First-principles data

## hexagonal AsCa3P2 [P-62m, hexagonal]
HSE results
calculated band gap: 0.90 eV

## tetragonal intermetallic MnCo3Ga4 [P4/mmm, tetragonal]
phonons alone in PBEsol, with the spins held in order, at 300 K results
phonon-limited mean free path of electrons at 300 K: 21.8 nm
phonon-limited resistivity at 300 K: 10.95 μΩ cm

## rhombohedral NOTi3 [R3c, rhombohedral]
r²SCAN results
width of the hyperbolic range of photon energy: 0.00 eV
chroma C*: 1
lightness L*: 76
redness a*: 0.00
yellowness b*: 0.0
least plasma energy over polarisations: 2.99 eV

## tetragonal Al2CS (102) surface [I-42d, tetragonal]
r2SCAN+rVV10 results
surface energy: 1.82 J/m²

## Gd2S3-type Sc2O3 [Pnma]
r²SCAN results
lattice thermal conductivity along a at 300 K by the Boltzmann equation in r2SCAN: 3.67 W/(m K)
lattice thermal conductivity along b at 300 K by the Boltzmann equation in r2SCAN: 6.40 W/(m K)
lattice thermal conductivity along c at 300 K by the Boltzmann equation in r2SCAN: 2.36 W/(m K)
free path beyond which half of the heat is carried at 300 K by the Boltzmann equation in r2SCAN: 3.3 nm
mean lattice thermal conductivity with one isotope of each element at 300 K by the Boltzmann equation in r2SCAN: 4.15 W/(m K)
share of the heat-carrying phonons' scattering that is by four-phonon collisions at 300 K by the Boltzmann equation in r2SCAN: 16.0 %
experiment: Sc2O3 (Ia-3): thermal conductivity = 17 W/(m K) (polycrystal, 300 K), thermal conductivity = 16.5 W/(m K) (295 K)

## AgCu2AsTe4 [I-4], (100) surface
r2SCAN+rVV10 results
work function: 4.84 eV

## K2NiF4-type calcium orthosilicate
r²SCAN results
density: 3.87 g/cm³
energy above competing phases: 157 meV/atom
cohesive energy: 6.04 eV/atom
experiment: Ca2SiO4 (β, larnite, P21/c): density = 3.338 g/cm³ (X-ray density)

## monoclinic Ge2O6Sn [C2/c, monoclinic]
HSE results
calculated band gap: 4.29 eV

## SrBi2O4 [C2/m]
r2SCAN+rVV10 results
bulk modulus: 31 GPa

## cubic Mg4STe3 [P-43m, cubic]
DD-r2SCANH with spin-orbit coupling results
excess of the least direct gap over the band gap by DD-r2SCANH: 0.00 eV

## rhombohedral NaBiSe2 (sodium bismuth selenide) [R-3m, rhombohedral], (10-14) face
r2SCAN+rVV10 results
surface energy: 0.39 J/m²

## scheelite-type scandium orthovanadate [I4_1/a, tetragonal]
DD-r2SCANH results
calculated band gap: 4.38 eV
experiment: ScVO4 (I41/amd): optical gap = 3.49 eV (77 K, lowest band of the luminescence excitation spectrum)

## CoIn2Si2 [C2/m]
r²SCAN results
shear modulus: 21 GPa
Young's modulus: 58 GPa

## monoclinic As3Mg2PSi2 (101) surface [C2, monoclinic]
r²SCAN results
surface energy: 0.79 J/m²

## tetragonal intermetallic RbTl2Sn2 (112) surface [I4/mmm, tetragonal]
r2SCAN+rVV10 results
surface energy: 0.50 J/m²

## ZnGeAsP [I212121], (013) surface
r²SCAN results
surface energy: 0.82 J/m²

## orthorhombic CaNi4O6 (calcium nickel oxide) [Cmcm, orthorhombic]
r²SCAN results
mean absorption of a small sphere in water from 400 to 700 nm: 13.0 μm² per μm³

## rhombohedral GeInSe [R-3m, rhombohedral]
HSE results
calculated band gap: 0.79 eV

## rhombohedral Na6TeO6 (sodium orthotellurate) [R-3, rhombohedral]
r²SCAN results
calculated band gap: 2.61 eV

## hexagonal Ta3AlB8 (tantalum aluminum boride) [P6/mmm, hexagonal]
derived from Eliashberg theory (on r2SCAN's linear response, with PBEsol's spin-orbit correction) results
thermodynamic critical field at 0 K: 45 mT

## tetragonal intermetallic BaAgInSn2 (100) surface [I4mm, tetragonal]
r²SCAN results
work function: 3.69 eV

## orthorhombic BaYInO4 (barium yttrium indium oxide) [Pca2_1, orthorhombic]
r2SCAN with the gap of HSE06, with independent particles results
highest principal refractive index at 450 nm: 2.04

## RbPt2Se3 [R-3m]
r²SCAN results
density: 7.26 g/cm³
energy above competing phases: -49 meV/atom
cohesive energy: 4.05 eV/atom

## AcIr2Al5 [Immm]
r2SCAN+rVV10 results
volume: 19.0 Å³ per atom

## orthorhombic intermetallic Ti3Pt2Zn [Pmma, orthorhombic]
r²SCAN results
formation energy: -0.76 eV per atom

## YZr3Al8 [R3m]
r²SCAN results
volume: 18.2 Å³ per atom

## Mn3O4 [I41/amd]
r2SCAN+U results
free path beyond which half of the heat is carried at 300 K by the Boltzmann equation in r2SCAN+U: 59.4 nm
share of the heat-carrying phonons' scattering that is by four-phonon collisions at 300 K by the Boltzmann equation in r2SCAN+U: 5.2 %

## O3-type sodium chromium oxide
Meep, on r2SCAN+U with the gap of HSE06 results
wire-grid extinction ratio at 193 nm: 7.6 dB
wire-grid transmittance at 193 nm: 56 %

## Sc3AlO6 [R-3]
Boltzmann equation in r2SCAN results
share of the lattice thermal conductivity that is tunnelling between modes at 300 K by the Boltzmann equation in r2SCAN: 4.49 %
ratio of the best direction's lattice thermal conductivity to the worst's at 300 K by the Boltzmann equation in r2SCAN: 1.13
lattice thermal conductivity in its worst direction at 300 K by the Boltzmann equation in r2SCAN: 16.11 W/(m K)
mean width of the phonons, as a share of their frequency, at 300 K by the Boltzmann equation in r2SCAN: 1.11 %
mean lattice thermal conductivity in r2SCAN at 300 K: 17.51 W/(m K)

## monoclinic MnFeSi2 (manganese iron silicide) [P2_1, monoclinic]
r²SCAN results
volume: 11.3 Å³ per atom

## tetragonal Pr2BiO2 (praseodymium bismuth oxide) [I4/mmm, tetragonal]
r²SCAN results
density: 7.52 g/cm³
energy above competing phases: -88 meV/atom
states at Fermi level: 0.14 per eV per atom

## Ruddlesden-Popper MnO4Sr2
r2SCAN+U results
bulk modulus: 138 GPa
experiment: bulk modulus = 129 GPa (layered perovskite, quoted from earlier high-pressure experiment)